Calculated properties

Within MACE-MPA-0 (machine-learned potential), tetragonal intermetallic TiNb5W2Al4 (space group I4mm) is found to have a volume of 16.7 Å³ per atom. Within HSEsol, PtNi2Ge3 (space group P4/mmm) is found to have a volume of 13.2 Å³ per atom. Within HISS+SOC, cubic intermetallic CaCu2In (space group Fm-3m) is found to have a density of states within about 0.2 eV of the Fermi level of 0.365 states/eV per atom and a mean Fermi velocity of 8.726 10⁵ m/s. Within HSE06 hybrid DFT, CaNi2B2 (space group C2/c) (remark: doubtful: it includes the strain energy of another functional's geometry) is found to have a formation energy of -0.34 eV per atom. cubic potassium tantalum fluoride KTaF6 (space group Fm-3m) was studied in r2SCAN meta-GGA, where its density equals 2.943 g/cm³, its mean distance to the nearest neighbour equals 1.999 Å, its lattice constant a equals 9.102 Å and its mean distance from the K site to its 6 nearest neighbours equals 2.644 Å. MgCd2ZnO4 (space group P3m1) was studied in HSE06 hybrid DFT, where its theoretical band gap equals 1.52 eV. monoclinic KAgSbCl6 (space group C2) was studied in GGA-PBEsol, where its shear modulus (Hill average) equals 4.03 GPa, its Young's modulus (Hill average) equals 11.00 GPa, its Poisson's ratio (Hill average) equals 0.365, its longitudinal speed of sound in a polycrystal equals 2.527 km/s, its transverse speed of sound in a polycrystal equals 1.167 km/s and its elastic Debye temperature equals 125.9 K. trigonal intermetallic HfTaNb (space group P3m1) was studied in r2SCAN meta-GGA, where its volume equals 19.3 Å³ per atom. Within GGA-PBEsol, 4H-SiC (space group P63mc) (at 5 GPa) (remark: without LO-TO splitting) is found to have a highest zone-center phonon of 927 cm⁻¹. As measured, SiC (3C (zinc blende), F-43m) at ambient pressure has a highest zone-centre phonon of 797.5 cm⁻¹ (292 K, FTIR reflectance). fluorite-type PtAl2 (uniaxial strain ∥ [001]: -3.6%) was studied in HSE12s, where its volume equals 16.9 Å³ per atom. Measurements on unstrained PtAl2 (Fm-3m) find a volume of 17.20 Å³/atom (diffraction). Within HSE06 hybrid DFT, ZrRuFeSn (space group F-43m) (+2.4% uniaxial strain along [110], other dimensions held) is found to have a theoretical band gap of 1.12 eV. Mn4AlC (space group I422) was studied in SevenNet-l3i5 (machine-learned potential), where its shear modulus (Hill average) equals 70.97 GPa, its Young's modulus (Hill average) equals 181.8 GPa, its elastic constant C11 equals 213.7 GPa, its elastic constant C12 equals 86.03 GPa, its elastic constant C13 equals 99.04 GPa and its elastic constant C33 equals 259.4 GPa. Within MACE-MPA-0 (machine-learned potential), VFe2Ni9 (space group Immm) is found to have a bulk modulus of 209 GPa. Within GGA-PBEsol, rhombohedral ordered Hg0.8Zn0.2S (space group R3m) is found to have an elastic constant C44 of 15.82 GPa, a Poisson's ratio (Hill average) of 0.372, a longitudinal speed of sound in a polycrystal of 3.474 km/s, a transverse speed of sound in a polycrystal of 1.567 km/s and an elastic Debye temperature of 182.2 K. Within BLYP+SOC, CuCo3Pt2 (space group P2/m) is found to have a magnetic moment of 0.93 μB per atom. Within HSE06 hybrid DFT, monoclinic VGe2I6 (space group C2/m) is found to have a largest spin moment on one atom of 2.813 μB.